Within r2SCAN, LiRhH [P4/mmm] is found to have a calculated band gap of 0.00 eV.

PbFCl-type lanthanum oxyiodide [P4/nmm] was studied in PBE, where its volume equals 29.9 Å³/atom. Measurements on LaOI (P4/nmm) find a volume of 26.12 Å³/atom (diffraction).

Within r2SCAN, Na₂CuAs [P6₃/mmc] is found to have a density of 3.90 g/cm³, an energy above competing phases of 104 meV/atom and a cohesive energy of 2.59 eV/atom.

Rb5AuP2 [R-3m] was studied in r2SCAN+rVV10, where its density equals 4.34 g/cm³ and its cohesive energy equals 2.33 eV/atom.

Within r2SCAN+rVV10, Ca2ZrN2 [P-3m1] is found to have a formation energy of -1.41 eV/atom.

Within r2SCAN, TaRuP [P-62m] (remark: the magnetic order is undecided) is found to have a magnetic moment of 0.09 μB/atom.

LaIrIn₂ [Cmcm] was studied in PBE, where its volume equals 23.8 Å³/atom.

CaCrF₄ [P4/mcc] was studied in r2SCAN+U, where its magnetic moment equals 0.00 μB/atom.

Within r2SCAN+rVV10, Al₃AsO₆ [P2₁/m] is found to have a density of 3.99 g/cm³, an energy above competing phases of 69 meV/atom and a cohesive energy of 5.93 eV/atom.

NaH₂AsO₄ [P2₁/c] was studied in r2SCAN+rVV10, where its density equals 3.97 g/cm³, its energy above competing phases equals 80 meV/atom and its cohesive energy equals 3.91 eV/atom.

Within HSE06, rhodium vanadate [Cmm2] is found to have a calculated least direct gap of 1.08 eV.

Within r2SCAN, SrCaFe₄As₄ [Cmmm] is found to have a largest atomic moment of 2.83 μB, a magnetisation of 0.00 T, a size of the spin polarisation at Fermi level of 0.0 % and a lead of parallel spins over the best other order of -189 meV per magnetic atom.